Calculated properties

crystal & symmetry & case & theory & remark & result & experimental value \\
\hline
C2 Hg1 N2 & I$\bar{4}$2d & under an applied pressure of 6 GPa & rev-vdW-DF2 & - & volume per atom 15.9 Å3/atom & C2 Hg1 N2 (I-42d) at ambient pressure: volume 20.90 Å³/atom (diffraction) \\
Ru2IrO6 & P-3m1 & - & HSEsol+SOC & - & computed band gap 0.00 eV & - \\
In4P2BiSb & Pmm2 & -1% uniaxial strain along [100] & PBEsol+D3(BJ) & - & volume per atom 29.9 Å3/atom & - \\
MnNb2O6 & P42/mnm & - & r²SCAN & doubtful & hole effective mass (harmonic mean over directions) 1.482 m₀ & - \\
Bi1 Li3 S4 & I4/mmm & - & PET-MAD-S 1.6 (machine-learned potential) & - & formation enthalpy -0.78 eV/atom & - \\
Cs1 I5 Zn2 & C2 & - & PBEsol & - & CBM effective mass 0.32 m₀ & - \\
Bi1 Ca2 Co1 O6 & C2/m & - & PET-OMat-S (machine-learned potential) & - & volume per atom 12.8 Å3/atom & - \\
ordered WPtS$_{3}$Te$_{0.5}$Se$_{0.5}$ & Cm & - & GFN1-xTB (tight binding) & without LO-TO splitting & highest phonon wavenumber at q = 0 (without LO–TO splitting) 434 cm⁻¹ & - \\
Hf1 La2 Ni1 O6 & R$\bar{3}$ & - & r²SCAN & not the ground state & formation enthalpy -3.24 eV/atom & - \\
Nb2 O7 Sc2 & Fd$\bar{3}$m & - & r²SCAN & - & formation enthalpy -3.21 eV/atom & - \\
Bi2 Pd1 Pt1 Tm2 & P$\bar{4}$m2 & - & PBEsol & - & volume per atom 24.5 Å3/atom & - \\
Cl6 Mo1 & P$\bar{3}$1m & - & HSE06+D3 & - & volume per atom 27.2 Å3/atom & - \\